Computed values

Compound & Symmetry & System & Functional & Result & experiment \\
\hline
WAlB & Cmcm, #63 & - & r2SCAN meta-GGA & cell volume per atom 11.6 A^3/atom & - \\
Ti$_7$GeNb$_8$Sb$_8$O$_{48}$ & P1, #1 & (10$\bar{1}$) surface & r2SCAN meta-GGA & surface formation energy 0.94 J/m^2 & - \\
CaTi$_3$N$_4$ & Pm$\bar{3}$m, #221 & - & r2SCAN+rVV10 & cell volume per atom 10.3 A^3/atom & - \\
La$_3$AlSn$_3$ & Cmcm, #63 & - & r2SCAN meta-GGA & elastic shear modulus 29 GPa; E 74 GPa & - \\
BiSbO4 & Pnna & - & r2SCAN+rVV10 & cell volume per atom 13.3 A^3/atom & BiSbO4 (C2/c): volume 12.86 Å³/atom (293 K, diffraction) \\
CaNi$_3$ZnAl & P$\bar{6}$2m, #189 & temperature: 800 & PET-MAD & thermal expansion anisotropy (α$_{max}$ − α$_{min}$ along the cell axes) from 300 K to 800 K in MD with a universal potential 9.1 ppm/°C & - \\
Sc$_6$WO$_{12}$ & R$\bar{3}$, #148 & - & HSE06 hybrid DFT & formation energy -3.41 eV atom⁻¹ & formation enthalpy -6577.2 kJ/mol, or -3.5878 eV/atom \\
Ni$_7$Pt$_3$ & Pmm2, #25 & - & r2SCAN meta-GGA & formation energy -0.03 eV atom⁻¹ & Pt0.3Ni0.7 (alloy, Fm-3m): formation enthalpy -7.811 kJ/mol (298 K, solid solution, from solid Pt and Ni) \\
Mg2P2Se6 & R-3 & - & HSE06 hybrid DFT & calculated VBM–CBM gap 3.01 eV & - \\
Nb7B6C3 & Cmmm & - & r2SCAN meta-GGA & formation energy -0.77 eV atom⁻¹ & - \\
ordered Hg$_{0.75}$Zn$_{0.25}$S & P$\bar{4}$3m, #215 & - & r2SCAN+rVV10 & calculated VBM–CBM gap 0.39 eV & - \\
RbNa$_8$Ag$_4$ & I4/mmm, #139 & - & r2SCAN meta-GGA & formation energy 0.03 eV atom⁻¹ & - \\
Mo2Fe3Si & P63/mmc & (10-10) surface & r2SCAN meta-GGA & surface formation energy 2.90 J/m^2 & - \\
Ni$_2$SnO$_4$ & Fd$\bar{3}$m, #227 & - & r2SCAN+U & largest atomic magnetic moment 1.70 Bohr magnetons; saturation magnetisation μ_0M_s 0.00 T; energy of the lowest non-ferromagnetic order relative to the ferromagnetic state -4 meV per magnetic atom & - \\
ordered ZnTe$_{0.8}$Se$_{0.2}$ & P3m1, #156 & substitutional Ge on the Te site & r2SCAN+rVV10, against HSE06's band edges & acceptor level position above E$_v$ 0.59 eV; depth ΔE of the deepest defect level from the closer of E$_c$ and E$_v$ 0.59 eV & - \\
TiNbOs & Cmcm, #63 & - & r2SCAN meta-GGA & B$_0$ 226 GPa & - \\